Calculated properties

Q: What does r²SCAN0 give for CrOCl [Pmmn]?
A: The calculated lowest direct bandgap is 5.06 eV.
Measurements on it find a band gap of 2.8 eV (bulk).

Task: estimate the PBE0 result for RbBa₂P₅O₁₅ [Pc] (geometry: r2SCAN).
Answer: calculated lowest direct bandgap 7.94 eV

Task: estimate the QSGW result for CsSbS₂ [P2₁/c] (r2SCAN+rVV10 optimized structure).
Answer: calculated lowest direct bandgap 3.76 eV

Q: What does B3LYP give for Sr₂CaWO₆ [P2₁/c] (geometry: r2SCAN)?
A: The calculated lowest direct bandgap is 5.02 eV.
Experiment gives Sr2CaWO6 (P21/c) an optical gap of 3.6 eV (at room temperature, from the onset of optical absorption).

Task: estimate the CAM-B3LYP result for Ti4O7 [P-1] (on the r2SCAN+U structure).
Answer: calculated lowest direct bandgap 4.40 eV

Task: estimate the r²SCAN0 result for CdCl₂ [R-3m] (r2SCAN+rVV10 optimized structure).
Answer: calculated lowest direct bandgap 6.24 eV
Measurements on it find a band gap of 6.4 eV (single crystal, near-normal-incidence reflectance).

Q: What does r²SCANh give for spinel MnCr₂S₄?
A: The calculated lowest direct bandgap is 2.35 eV.

Q: What does DD-RSH-CAM give for CoP₂ [P2₁/c] (geometry: r2SCAN)?
A: The calculated lowest direct bandgap is 0.18 eV.
As measured, it has a band gap of 0.34 eV (powder, temperature dependence of resistivity).

Q: What does HSE06 hybrid DFT give for ZrGeTe₄ [Cmc2₁]?
A: The calculated lowest direct bandgap is 0.99 eV.

Q: What does HSE06 hybrid DFT give for rock-salt SrSe [Fm-3m]?
A: The calculated lowest direct bandgap is 3.73 eV.
Measurements on SrSe (Fm-3m) find a smallest direct gap of 4.47 eV (NaCl structure, 2 K, at X).

Q: What does PBE0 give for K₂EuSiSe₅ [P2₁/c]?
A: The calculated lowest direct bandgap is 2.98 eV.
Experiment gives K2EuSiSe5 (P21/c) a band gap of 2.0 eV (monoclinic).

Q: What does PBE0 give for AgTaO3 [R3c]?
A: The calculated lowest direct bandgap is 4.37 eV.

Task: estimate the r²SCAN+D3 result for Sr-åkermanite (Sr₂MgSi₂O₇) [P-42₁m].
Answer: calculated lowest direct bandgap 5.60 eV

Q: What does HSE06+D3 give for rock-salt KF?
A: The calculated lowest direct bandgap is 8.43 eV.
As measured, it has a band gap of 11.0 eV (rock-salt, approximate).

Q: What does PBE0 give for Be₂(BO₃)(OH) [Pbca]?
A: The calculated lowest direct bandgap is 8.48 eV.

Q: What does B3LYP give for rutile SnO₂ [P4₂/mnm] (geometry: r2SCAN)?
A: The calculated lowest direct bandgap is 3.08 eV.
In the lab, SnO2 (P42/mnm) shows a band gap of 3.6 eV (n-type).

Q: What does vdW-DF3-opt2 give for spherocobaltite (CoCO₃)?
A: The calculated lowest direct bandgap is 0.40 eV.

Task: estimate the vdW-DF3-opt2 result for 2H-SnS₂.
Answer: calculated lowest direct bandgap 1.52 eV
Measurements on it find a smallest direct gap of 2.88 eV (CdI2 type (C6), direct transition, optical absorption).

Q: What does HISS give for Tl₃TaS₄ [I-43m] (r2SCAN+rVV10 optimized structure)?
A: The calculated lowest direct bandgap is 3.48 eV.
Experimentally, Tl3TaS4 (I-43m) has a band gap of 2.7 eV (optical absorption edge).

Task: estimate the QSGW result for MgS [F-43m] (geometry: r2SCAN).
Answer: calculated lowest direct bandgap 6.26 eV

Task: estimate the r²SCAN+rVV10, corrected for spin-orbit coupling result for chloropyromorphite (Pb₅(PO₄)₃Cl).
Answer: calculated lowest direct bandgap 3.57 eV

Task: estimate the TASK result for Rb2In2(Te4O10)(TeO3)2 [P-1] (on the r2SCAN structure).
Answer: calculated lowest direct bandgap 4.23 eV

Q: What does r2SCAN meta-GGA give for KOH [P2₁/c]?
A: The calculated lowest direct bandgap is 4.58 eV.

Q: What does PBE+U give for spinel CoCr₂O₄ [Fd-3m]?
A: The calculated lowest direct bandgap is 2.41 eV.
As measured, CoCr2O4 (Fd-3m) has a band gap of 2.5 eV (single crystal, 10 K, optical conductivity onset from reflectivity).